Calculated properties

Within DFT (PBE), Sc₂InAlN₄ (No. 8) is found to have an E_form of -1.1 eV per atom.
the ScAl₃O₆ (10-10) surface (No. 164) (10.9 Å film) was studied in HSE06 hybrid DFT, where its theoretical VBM–CBM gap equals 4.7 eV.
In₂CTe (No. 160) was studied in DFT (PBEsol), where its cell length a equals 3.938 angstrom, its cell parameter along the c axis equals 21.61 angstrom, its density equals 6.337 g/cm³, its average nearest-neighbor distance ⟨dNN⟩ equals 2.357 angstrom and its smallest interatomic separation equals 2.169 angstrom.
Within r2SCAN meta-GGA, strontium disilicide (No. 164) is found to have an electronic density of states near the Fermi level (within about 0.4 eV) of 0.208 states/eV per atom.
Cd₃ZnTeSSe₂ (No. 8) was studied in DFT-LDA, where its electron effective mass m* equals 0.06 m₀.
Within r2SCAN meta-GGA, a neutral Si monovacancy in GeSi₂N₄ (No. 122) (28-atom cell, from the pure elements) (remark: doubtful: it includes the strain energy of another functional's geometry) is found to have a ΔEf of 10.6 eV.
Within optB88-vdW, CdMgHg₂STe₃ (No. 6) is found to have a volume per atom of 32 Å^3/atom.
A neutral Ge-on-S antisite defect in ordered GeS₀.₂₅Te₀.₇₅ (No. 8) (32-atom cell, from the pure elements) was studied in PET-MAD-S 1.6 (machine-learned potential), where its ΔEf equals 1.4 eV.
Within PET-OMAD-S+D3(BJ) (machine-learned potential), Sc₂GaIn₃N₆ (No. 12) is found to have a bulk modulus B of 205 GPa.
Within SevenNet-l3i5+D3(BJ) (machine-learned potential), neutral interstitial O in In₃P₂As (No. 119) (30-atom cell, from the pure elements) is found to have a ΔEf of -1.0 eV.
Within r²SCAN+D3(BJ), Bi substituting for Se (site 4 of 4) in InGa3Se4 (P3m1) (1 in 16) is found to have a substitution energy E_sub of 2.3 eV.
the α-quartz germania (0001) surface (9.6 Å film) was studied in rev-vdW-DF2, where its ionisation energy equals 8.3 eV.
Within PBE+SOC, a 2D sheet of tungsten disulphide (No. 194) (1 layer) is found to have an ionisation energy of 5.5 eV. Experimentally, WS2 (R3m) has an ionisation energy of 5.74 eV (film, 1 layer).
A neutral O monovacancy in rutile-type ruthenium(IV) oxide (24-atom cell) was studied in DFT (PBEsol), where its mean radial shift ⟨Δr⟩ of the defect's first neighbours (negative if inward) equals -0.012 angstrom and its largest host-atom relaxation distance equals 0.038 angstrom.
A neutral Sn-on-Hg antisite in HgSnNP (P3m1) (36-atom cell, from the pure elements) was studied in DFT (PBE), where its ΔEf equals -1.0 eV.
Within PBE+D3(BJ), a 2D sheet of β-gallium(II) sulfide (4 layers) is found to have an average nearest-neighbor distance ⟨dNN⟩ of 2.340 angstrom, a thickness t measured between outermost atomic centres of 27.76 angstrom and a mean layer spacing of 7.706 angstrom.
Cd4SeS3 (Pm-3m) was studied in MACE-MPA-0 (machine-learned potential), where its G_Hill equals 30.20 GPa, its Young's modulus E in the Hill approximation equals 78.90 GPa, its mixing energy relative to CdS and CdSe in the Fm-3m structure equals 6.391 meV/atom, its Poisson's ratio from the Hill-averaged bulk and shear moduli equals 0.306, its aggregate compressional wave velocity VP equals 4.242 km/s and its S-wave velocity of the polycrystalline material equals 2.242 km/s.
Within PBE+D3(BJ), a neutral O interstitial in ZrSnTe4 (P3m1) (24-atom cell) is found to have an electronic density of states near the Fermi level (within about 0.4 eV) of 0.422 states/eV per atom.
Within DFT (PBE), CeNiAs (No. 194) is found to have a maximum local spin moment of 0.631 μ_B.
Within DFT (PBE), the CoNiAl₂ (100) surface (No. 4) (4.6 Å film) (remark: doubtful) is found to have an electronic density of states near the Fermi level (within about 0.2 eV) of 0.781 states/eV per atom.
A neutral O monovacancy (next to 1 Ge, 1 Hf and 1 Ti) in HfTiGe₂O₈ (No. 71) (36-atom cell, from the pure elements) was studied in r2SCAN meta-GGA, where its ΔEf equals 5.1 eV.
the WMoGeSi₃ (010) surface (No. 38) (4.6 Å film) was studied in DFT (PBE), where its E_vac − EF equals 4.4 eV.
Within PBE+D3(BJ), V substituting for W in NbWSe2Te2 (P3m1) (1 in 4) is found to have a cell length a of 3.462 angstrom, a cell parameter along the c axis of 13.02 angstrom, an average bond length at the dopant site (6 nearest neighbors) of 2.597 angstrom and a change in average atomic volume of -0.282 %.
RuNi₆Al₇ (No. 123) was studied in MACE-MPA-0 (machine-learned potential), where its bulk modulus B equals 172 GPa.